Simulation summary

compound & symmetry & system & theory & remark & result & measured \\
\hline
Ag$_{3}$Cu & I4/mmm & - & LDA & doubtful: it includes the strain energy of another functional's geometry & formation energy 0.10 eV per atom & - \\
trigonal Se & P3$_{1}$21 & - & r2SCAN+D3(BJ) & - & lattice constant a 4.325 Å; lattice constant c 5.022 Å; density 4.837 g/cm³; mean distance to the nearest neighbour 2.383 Å; shortest distance from Se to another atom 2.383 Å & a = 4.36, c = 4.96 Å (γ), density = 4.8 g/cm³ (hexagonal, 300 K) \\
AuY & Cmcm & - & rMS-RPBEl & - & density of states within about 0.2 eV of the Fermi level 0.716 states/eV per atom; mean Fermi velocity 3.887 10⁵ m/s & - \\
Al$_{5}$InP$_{6}$ & C222 & on the lattice of InAl5As6 & HSE06 & - & calculated band gap 2.46 eV & - \\
AgCdNaSiTe$_{4}$ & I$\bar{4}$ & - & PBEsol & doubtful & hole mass (harmonic mean over directions) 0.255 m_e & - \\
LaYGaIn & F-43m & - & r²SCAN & - & resistivity at 300 K 32.2 μΩ cm & - \\
Se$_{8}$Te$_{3}$W & R$\bar{3}$m & at 3 GPa & rVV10 & - & density of states within about 0.4 eV of the Fermi level 0.416 states/eV per atom & - \\
In$_{2}$SbTe & P4/mmm & - & PET-OMAD-S (machine-learned potential) & - & volume 28.1 Å³ per atom & - \\
Au$_{2}$BaTe$_{4}$Ti & I222 & - & PBEsol & - & formation energy -0.60 eV per atom & - \\
Hg$_{3}$Se$_{2}$Sn$_{2}$Te$_{3}$ & R3m & - & WC & - & formation energy -0.27 eV per atom & - \\
Ca3GeF2 & Cmcm & - & PET-MAD-S 1.6 (machine-learned potential) & - & volume 21.6 Å³ per atom & - \\
MgZn3Se4 & Amm2 & - & PBEsol & - & formation energy -0.75 eV per atom & - \\
FePt$_{4}$ & I4/m & - & HSE06 & - & lowest optical phonon at the zone centre (negative if imaginary) 87.70 cm⁻¹ & - \\
AgLaYAl & F-43m & - & PBEsol & - & calculated band gap 0.00 eV & - \\
TiRu2Sb & P4/mmm & - & PET-MAD-S 1.6 (machine-learned potential) & - & bulk modulus 173 GPa & - \\
RbScTe$_{2}$ & P6$_{3}$/mmc & on the lattice of RbYTe2 & LDA (VWN) & - & calculated smallest direct gap 1.333 eV & - \\
rocksalt GaN & - & +3% biaxial strain in the (110) plane & PBEsol & without LO-TO splitting & highest zone-center phonon frequency 218 cm⁻¹ & unstrained GaN (F-43m): highest zone-centre phonon = 552 cm⁻¹ \\
AsBaBrMg & P4/nmm & - & HSE06 & - & lowest optical phonon at the zone centre (negative if imaginary) 41.63 cm⁻¹ & - \\
GaInTe$_{4}$Zn & I$\bar{4}$ & - & WC & - & volume 31.1 Å³ per atom & - \\
BiCdIS$_{2}$ & C2/m & - & HSE06 & - & volume 27.5 Å³ per atom & - \\
LiCd2InSe2S2 & Fmm2 & - & PBEsol & - & transverse speed of sound in a polycrystal 1.817 km/s; elastic Debye temperature 207.3 K & - \\
CGaMo$_{2}$ MAX phase & - & +2% uniaxial strain along [1-100] & PET-OMat-S (machine-learned potential) & - & volume 13.6 Å³ per atom & - \\
AgInS2 & P3m1 & - & r2SCAN+SOC & - & density of states within about 0.2 eV of the Fermi level 0.139 states/eV per atom & - \\
CdMg$_{2}$Se$_{4}$Zn & Amm2 & - & HLE16 & - & hole mass (harmonic mean over directions) 0.726 m_e & - \\
ordered PdIn$_{0.5}$Al$_{0.5}$ & P4/mmm & - & WC & - & volume 15.7 Å³ per atom & - \\
AuBa$_{2}$Sr & P4/mmm & - & r²SCAN & - & lattice constant a 4.092 Å; lattice constant c 10.86 Å; density 5.107 g/cm³; mean distance to the nearest neighbour 3.605 Å & - \\
NbW$_{3}$ & Immm & - & r²SCAN & - & longest distance from W to its first shell of neighbours 2.790 Å & - \\
Ag$_{2}$Ni$_{5}$Pd$_{3}$ & C2 & - & HSE06 & doubtful: the cell isn't fully relaxed & calculated band gap 0.00 eV & - \\
Ga$_{2}$MgSrZn & I$\bar{4}$m2 & -0.75% biaxial strain in the (110) plane & PBEsol & - & lowest optical phonon at the zone centre (negative if imaginary) 90.45 cm⁻¹ & - \\
Cl$_{6}$LiRbSn & P312 & -0.8% biaxial strain in the (0001) plane & HSE06 & - & lowest optical phonon at the zone centre (negative if imaginary) 47.40 cm⁻¹ & - \\
CdMgSSe & P3m1 & +2% biaxial strain in the (0001) plane & PBEsol & - & energy relative to the unstrained cell 5.153 meV/atom; mean in-plane stress, positive in tension 1.597 GPa & - \\
As$_{2}$Bi$_{4}$SSe$_{3}$ & Cm & - & r²SCAN & without LO-TO splitting & highest zone-center phonon frequency 282 cm⁻¹ & - \\